Simulation summary

PBE gives rock-salt ScAs ((001)-plane biaxial strain: +2.4%) a DOS within ~0.2 eV of E_F of 0.136 states/eV per atom, an isotropically averaged Drude plasma energy of 2.906 eV, an ω_p (basal plane) of 2.843 eV, an ω_p ∥ c of 3.027 eV, a ρ_0λ averaged over transport directions of 41.60 10⁻¹⁶ Ω m² and a bulk resistivity × MFP, basal plane of 43.21 10⁻¹⁶ Ω m².
LDA gives rock-salt SrSe (Fm-3m) (uniaxial strain ε = -1.6% along [110]) a directional harmonic mean hole mass ⟨1/m_h*⟩⁻¹ of 0.381 m_e, a ΔE vs. the undeformed cell of 1.643 meV per atom and a σ_uniaxial (tensile > 0) of -1.135 GPa.
PBEsol gives monoclinic TaWMo2 (P2/m) a lowest optical-branch frequency at the BZ center (negative for an imaginary mode) of 146.4 cm-1, an EPC constant λ of 0.195 and an electron mean free path (EMFP) at 300 K of 24.73 nm.
PBE predicts that trigonal LaYO3 (P3m1) (pressure: 6 GPa) has a directional harmonic mean hole mass ⟨1/m_h*⟩⁻¹ of 1.097 m_e.
PBEsol gives SrSnGe (P-6m2) a product of resistivity and electron mean free path along the c direction of 27.06 10⁻¹⁶ Ω m².
LDA gives Heusler ZrAu2In an average volume per atom of 18.4 Å^3/atom. Experiment gives ZrAu2In (Fm-3m) a volume of 19.05 Å³/atom (diffraction).
PET-MAD-S 1.6 (machine-learned potential) predicts that trigonal SbCuS2 (P3m1) has a G_Hill of 24.24 GPa, a Hill-averaged Young's modulus of 65.36 GPa, an elastic constant C11 of 106.9 GPa, an elastic constant C12 of 51.34 GPa, an elastic constant C13 of 51.53 GPa and an elastic constant C33 of 124.1 GPa.
PBE predicts that tetragonal PtAg (P4/mmm) has a Θ_D (elastic) of 218.8 K.
PBEsol gives wurtzite BP (P63mc) (pressure: 2 GPa) a Θ_D (elastic) of 1073 K. In the lab, BP (F-43m) at ambient pressure shows a Debye temperature of 985 K.
PET-OMat-S+D3(BJ) (machine-learned potential) predicts that monoclinic Ga2AlP2As (Cm) has an average volume per atom of 21.0 Å^3/atom.
PBEsol predicts that 2H-AlN (pressure: 4.5 GPa) (remark: without LO-TO splitting) has a maximum zone-center phonon frequency (no LO-TO splitting) of 733 cm-1. In the lab, AlN (F-43m) shows a highest zone-centre phonon of 646 cm⁻¹ (film, infrared spectroscopic ellipsometry).
PET-MAD-S 1.6 (machine-learned potential) predicts that anti-CdI2-type Ta2C ((0001)-plane biaxial strain: -2.4%) has a ΔE vs. the undeformed cell of 22.86 meV per atom and a mean in-plane stress (negative in compression) of -11.22 GPa.
PBEsol predicts that tetragonal ordered AlAs0.5Sb0.5 (P-4m2) (pressure: 4 GPa) has an a of 4.111 Å, a lattice parameter c of 5.813 Å, a mass density of 4.238 g cm⁻³, a mean distance to the closest neighbouring atom of 2.485 Å, a minimum distance from Al to its nearest neighbors of 2.451 Å and a longest Al–neighbour distance in the first coordination sphere of 2.587 Å.
PBEsol gives tetragonal Li2HCl (P4/mmm) a G_Hill of 26.97 GPa, a Hill-averaged Young's modulus of 64.16 GPa, a max. Γ phonon freq. (computed cell) of 642.5 cm-1, a Hill-averaged Poisson ratio of 0.189, a polycrystalline longitudinal elastic wave velocity v_l of 6.700 km s⁻¹ and a v_t (polycrystal) of 4.148 km s⁻¹.
PET-OMAD-S (machine-learned potential) gives YPb3S4 (Pm-3m) an average volume per atom of 24.4 Å^3/atom.
r²SCAN predicts that rhombohedral LiN3 (R-3m) has a calculated electronic band gap of 4.02 eV.
PBEsol gives cubic NbV (Pm-3m) a DOS within ~0.2 eV of E_F of 1.803 states/eV per atom, an average Fermi velocity of 4.041 10⁵ m/s, an isotropically averaged Drude plasma energy of 8.457 eV and a ρ_0λ averaged over transport directions of 3.618 10⁻¹⁶ Ω m².
PBEsol predicts that cubic Ni2AgSn (Fm-3m) has an a of 6.088 Å, a mass density of 10.12 g cm⁻³ and a mean distance to the closest neighbouring atom of 2.636 Å.
PBEsol gives cubic ordered ScAs0.25P0.75 (Pm-3m) an average volume per atom of 18.5 Å^3/atom.
PBEsol gives rock-salt CaS (Fm-3m) an isotropic average of the lattice thermal conductivity tensor at 300 K of 27.48 W/m·K and an average lattice thermal conductivity of the isotopically pure crystal at 300 K of 29.54 W/m·K.
PBE predicts that B2 RuAl (Pm-3m) has a DOS within ~0.2 eV of E_F of 0.812 states/eV per atom, an average Fermi velocity of 5.455 10⁵ m/s, an isotropically averaged Drude plasma energy of 7.677 eV and a ρ_0λ averaged over transport directions of 5.650 10⁻¹⁶ Ω m².
PET-MAD-S 1.6+D3(BJ) (machine-learned potential) predicts that trigonal ordered Mg0.5Zn0.5Se (P3m1) ((0001)-plane biaxial strain: +2%) has an isotropic average of the lattice thermal conductivity tensor at 300 K of 13.26 W/m·K, a 300 K lattice thermal conductivity (LTC) transverse to the c axis of 13.95 W/m·K, a lattice contribution to the c-axis thermal conductivity at 300 K of 11.88 W/m·K and an average lattice thermal conductivity of the isotopically pure crystal at 300 K of 14.15 W/m·K.
LDA gives cubic ordered Mg0.75Zn0.25S (P-43m) (remark: doubtful: it includes the strain energy of another functional's geometry) a mixing energy relative to ZnS and MgS in the F-43m structure of 12.38 meV per atom.
PBE gives tetragonal ordered AlP0.5Sb0.5 (P-4m2) (pressure: 1 GPa) an average volume per atom of 24.8 Å^3/atom.